Calculated properties

Within optB88-vdW, RbCaF₃ in Pm3̄m is found to have an elastic tensor component C33 of 118 GPa, an elastic tensor component C44 of 21.0 GPa and an elastic tensor component C66 of 21.0 GPa.
rock-salt EuTe was studied in vdW-DF2, where its elastic tensor component C33 equals 77.5 GPa, its elastic tensor component C44 equals 15.4 GPa and its elastic tensor component C66 equals 15.4 GPa. Experimentally, EuTe (Fm-3m) has a C44 of 16.3 GPa (77.6 K).
hexagonal Fe₂P was studied in optB86b-vdW, where its elastic tensor component C33 equals 302 GPa, its elastic tensor component C44 equals 107 GPa and its elastic tensor component C66 equals 96.8 GPa.
CaB3O3(OH)5·4H2O in P21/c was studied in MS2, where its elastic tensor component C33 equals 49.0 GPa, its elastic tensor component C44 equals 18.8 GPa and its elastic tensor component C66 equals 14.3 GPa.
Within optB88-vdW, Co3O4 in Fd-3m is found to have an elastic tensor component C33 of 304 GPa, an elastic tensor component C44 of 92.5 GPa and an elastic tensor component C66 of 92.5 GPa.
Within HSE06, α-Fe₂SiO₄ is found to have an elastic tensor component C33 of 266 GPa, an elastic tensor component C44 of 43.6 GPa and an elastic tensor component C66 of 18.1 GPa.
α-Mg₂SiO₄ was studied in revPBE, where its elastic tensor component C33 equals 283 GPa, its elastic tensor component C44 equals 69.4 GPa and its elastic tensor component C66 equals 54.7 GPa.
Ni2SiO4 in Fd-3m was studied in HSEsol, where its elastic tensor component C33 equals 398 GPa, its elastic tensor component C44 equals 111 GPa and its elastic tensor component C66 equals 111 GPa. When it is measured, the C44 is 106 GPa (spinel, single crystal, 298 K).
Within r2SCAN+D4, chalcopyrite AgGaS₂ is found to have an elastic tensor component C33 of 80.7 GPa, an elastic tensor component C44 of 21.7 GPa and an elastic tensor component C66 of 33.0 GPa. Experiment gives it a C33 of 75.8 GPa (chalcopyrite, Brillouin scattering), a C44 of 24.1 GPa (tetragonal, single crystal, 298 K) and a C66 of 31.4 GPa (average of published measurements).
Within PBEsol, scheelite-type CaMoO4 in I41/a is found to have an elastic tensor component C33 of 126 GPa, an elastic tensor component C44 of 33.1 GPa and an elastic tensor component C66 of 40.5 GPa. In experiments on it, the C33 is 126.5 GPa (tetragonal, single crystal, 298 K), the C44 is 36.9 GPa (tetragonal 4/m, single crystal) and the C66 is 46.07 GPa (single crystal).
Within HSEsol, tetragonal TlInSe₂ in I4/mcm is found to have an elastic tensor component C33 of 85.2 GPa, an elastic tensor component C44 of 13.0 GPa and an elastic tensor component C66 of 12.4 GPa. As measured, it has a C33 of 83.54 GPa (single crystal, ultrasonic pulse-echo overlap), a C44 of 11.88 GPa (single crystal, ultrasonic pulse-echo overlap) and a C66 of 11.24 GPa (single crystal, ultrasonic pulse-echo overlap).
Within LDA, NdScO₃ in Pnma is found to have an elastic tensor component C33 of 303 GPa, an elastic tensor component C44 of 90.4 GPa and an elastic tensor component C66 of 108 GPa.
Within BLYP, Nb₂SnC MAX phase in P6₃/mmc is found to have an elastic tensor component C33 of 212 GPa, an elastic tensor component C44 of 78.6 GPa and an elastic tensor component C66 of 64.4 GPa.
Within r²SCAN, beta-Mg₂Si is found to have an elastic tensor component C33 of 128 GPa, an elastic tensor component C44 of 50.3 GPa and an elastic tensor component C66 of 50.3 GPa. As measured, it has a C44 of 46.4 GPa (sound velocities).
brucite (Mg(OH)₂) was studied in optB86b-vdW, where its elastic tensor component C33 equals 65.3 GPa, its elastic tensor component C44 equals 27.3 GPa and its elastic tensor component C66 equals 57.8 GPa. Experiment gives Mg(OH)2 (P-3m1) a C33 of 46.3 GPa (brucite, trigonal, single crystal, 300 K, Brillouin scattering) and a C44 of 21.7 GPa (brucite, trigonal, single crystal, 300 K, Brillouin scattering).
Within rVV10, cubic Laves phase LaAl₂ in Fd3̄m is found to have an elastic tensor component C33 of 141 GPa, an elastic tensor component C44 of 42.7 GPa and an elastic tensor component C66 of 42.7 GPa.
cubic perovskite KMgF₃ was studied in PBE0, where its elastic tensor component C33 equals 136 GPa, its elastic tensor component C44 equals 48.1 GPa and its elastic tensor component C66 equals 48.1 GPa. As measured, it has a C44 of 50 GPa (298 K, ultrasonic pulse superposition).
Within r2SCAN0, α-BeH₂ is found to have an elastic tensor component C33 of 97.2 GPa, an elastic tensor component C44 of 34.1 GPa and an elastic tensor component C66 of 25.6 GPa.
Within LDA, zinc-blende InAs in F4̄3m is found to have an elastic tensor component C33 of 84.3 GPa, an elastic tensor component C44 of 37.9 GPa and an elastic tensor component C66 of 37.9 GPa. In experiments on it, the C44 is 39.6 GPa (single crystal, 298 K, adiabatic).
Within r2SCAN+D4, rock-salt ZrC in Fm3̄m is found to have an elastic tensor component C33 of 480 GPa, an elastic tensor component C44 of 166 GPa and an elastic tensor component C66 of 166 GPa. Measurements on ZrC (Fm-3m) find a C44 of 159.3 GPa (cubic, single crystal, 298 K).
Within LAK, NiAs-type NiS is found to have an elastic tensor component C33 of 151 GPa, an elastic tensor component C44 of 32.4 GPa and an elastic tensor component C66 of 56.8 GPa.
YCu₂ in Imma was studied in revPBE+D3, where its elastic tensor component C33 equals 138 GPa, its elastic tensor component C44 equals 19.2 GPa and its elastic tensor component C66 equals 20.1 GPa.
Within r²SCAN, beta-AgI in P63mc is found to have an elastic tensor component C33 of 40.4 GPa, an elastic tensor component C44 of 4.2 GPa and an elastic tensor component C66 of 4.6 GPa. As measured, it has a C33 of 35.4 GPa (wurtzite, 298 K), a C44 of 3.73 GPa (β, single crystal, 298 K, constant electric field) and a C66 of 3.99 GPa (wurtzite, 298 K).
Within RPBE, LiCaAlF₆ (LiCAF) is found to have an elastic tensor component C33 of 94.2 GPa, an elastic tensor component C44 of 39.0 GPa and an elastic tensor component C66 of 32.9 GPa.